First-principles data

## BaSrGe₂O₆ (P4/mmm)
PBE+U results
remark: doubtful
near-Fermi-level density of states (DOS, window half-width ≈ 0.2 eV): 0.042 states/eV per atom

## WTe₂ (tungsten telluride), 2D sheet, -0.8% in-plane uniaxial strain perpendicular to the shortest lattice vector
HSE06@PBE results
remark: doubtful: the step to a band edge, which was taken from another method's bands, may not hold here
ionisation energy: 4.83 eV

## Ni₃Cu₃Sn₂ (Pm), -0.75% [001] uniaxial strain
RPBE results
near-Fermi-level density of states (DOS, window half-width ≈ 0.2 eV): 0.511 states/eV per atom

## MnFePtNi (Pmmm)
DFT-PBE results
distance from manganese to the furthest atom in its first coordination sphere: 2.677 Å

## RuPtNiSi₆ (P3m1)
DFT (LDA) results
enthalpy of formation: -0.45 eV per atom

## WCo (R3̄m)
DFT (r2SCAN) results
remark: doubtful: it includes the strain energy of another functional's geometry
enthalpy of formation: 0.42 eV per atom

## cubic perovskite strontium lithium hydride
DFT (LDA) results
bulk modulus B: 51 GPa

## WTiSe₂Te₂ (P3m1)
r2SCAN+rVV10 results
near-Fermi-level density of states (DOS, window half-width ≈ 0.2 eV): 0.314 states/eV per atom

## TaVO₅ (Pmn2₁)
TPSS results
calculated energy band gap: 1.69 eV

## In₂SbAlN₄ (I4̄)
SevenNet-l3i5 (machine-learned potential) results
remark: doubtful: the cell is unstable against strain in DFT
elastic stiffness constant C44: 21.16 GPa

## ordered GeS₀.₅Se₀.₅ (Pmm2)
DFT (LDA) results
volume per atom: 20.2 Å³/atom

## ordered Hg₀.₅Zn₀.₅S (P3m1)
MACE-MPA-0 (machine-learned potential) results
remark: without LO-TO splitting
maximum zone-center phonon frequency (no LO-TO splitting): 301 cm⁻¹

## Sr4As2O (I4/mmm), +3% uniaxial strain along [110]
revPBE results
calculated energy band gap: 1.29 eV

## Mn₉FeGa₁₆ (R3m)
DFT-PBE results
enthalpy of formation: -0.03 eV per atom

## SiGeO4 (P1), at 2 GPa
DFT-PBE results
remark: doubtful
hole effective mass (harmonic mean over directions): 3.194 mₑ

## WS3 (P4/nmm)
PET-OMAD-S (machine-learned potential) results
remark: doubtful: it relaxed to a cell whose proportions differ from the given one's by over 8%
volume per atom: 28.5 Å³/atom

## VNbO₄ (Cmmm)
DFT (LDA) results
magnetic moment per atom: 0.30 μ_B/atom

## NdAlGe (I4₁md), +2.4% equibiaxial strain in (001), other strain components zero
DFT (LDA) results
magnetic moment per atom: 1.17 μ_B/atom
measured: unstrained NdAlGe (tetragonal LaPtSi type, I41md): saturation moment per atom = 0.9367 μB (1.8 K, high-field magnetisation)

## LiCrOS (P3m1)
DFT-PBEsol results
remark: not the ground state; doubtful
maximum site-projected spin moment: 2.427 μ_B

## ScNbZr₂F₆ (Amm2)
rVV10 results
calculated energy band gap: 0.00 eV

## alpha-LiAlO2 (R-3m), +2% biaxial strain in the (0001) plane
r2SCAN+D4 results
remark: doubtful
frequency of the lowest Γ-point optical mode (negative values denote imaginary frequencies): 257.9 cm⁻¹

## Ba₂FeNbO₆ (BFN) (P4/mmm)
LDA (VWN) results
remark: not the ground state
near-Fermi-level density of states (DOS, window half-width ≈ 0.2 eV): 0.269 states/eV per atom
degree of spin polarisation around E_F: -42.44 %
maximum site-projected spin moment: 3.253 μ_B

## Ni2GeSi (Pmc21), +2.4% biaxial strain in the (001) plane
DFT (LDA) results
near-Fermi-level density of states (DOS, window half-width ≈ 0.2 eV): 0.318 states/eV per atom

## hexagonal indium(III) nitride
GFN1-xTB (tight binding) results
elastic stiffness constant C44: 22.92 GPa
polycrystalline Poisson's ratio ν (Hill average): 0.335
empirically estimated Vickers hardness: 4.307 GPa
longitudinal sound speed in the polycrystalline material: 4.323 km/s
transverse wave speed c_T in a polycrystalline solid: 2.155 km/s
Debye temperature (elastic): 277.7 K
measured: Knoop hardness = 1140 kgf/mm² (wurtzite), Debye temperature = 660 K (298 K); InN (P63mc): C44 = 55 GPa (film, grazing-incidence inelastic x-ray scattering)

## Co₉S₈ (nonacobalt octasulfide) (Fm3̄m), under biaxial strain of +0.75% in the (001) plane
DFT-PBE results
near-Fermi-level density of states (DOS, window half-width ≈ 0.4 eV): 0.467 states/eV per atom
E_strained − E_unstrained: 1.057 meV atom⁻¹
direction-averaged in-plane stress σ_ip (positive for tension): 1.761 GPa

## SrHfP₂ (R3̄m), pressure: 1 GPa
SevenNet-l3i5 (machine-learned potential) results
remark: without LO-TO splitting
maximum zone-center phonon frequency (no LO-TO splitting): 306 cm⁻¹

## B₂NAs (P6̄m2), lattice fixed to that of B₂NP
hybrid DFT (HSE06) results
remark: doubtful: the step to a band edge, which was taken from another method's bands, may not hold here
calculated energy band gap: 0.37 eV

## LiMn₂O₃ (C2/c)
r2SCAN+rVV10 results
remark: not the ground state
magnetic moment per atom: 1.50 μ_B/atom

## Na₂TiMoO₆ (R3), under biaxial strain of -1.5% in the (0001) plane
DFT-PBEsol results
E_strained − E_unstrained: 4.419 meV atom⁻¹
direction-averaged in-plane stress σ_ip (positive for tension): -4.059 GPa

## La₃TiAl₂O₉ (P4/mmm), under biaxial strain of +2% in the (001) plane
PET-OMat-S (machine-learned potential) results
volume per atom: 11.8 Å³/atom

## In₃Al₂BP₆ (Cm)
DFT-PBE results
m_e*: 0.43 mₑ

## ZrSi₂C₃ (P6₃mc)
PBEsol+SOC results
m_e*: 0.55 mₑ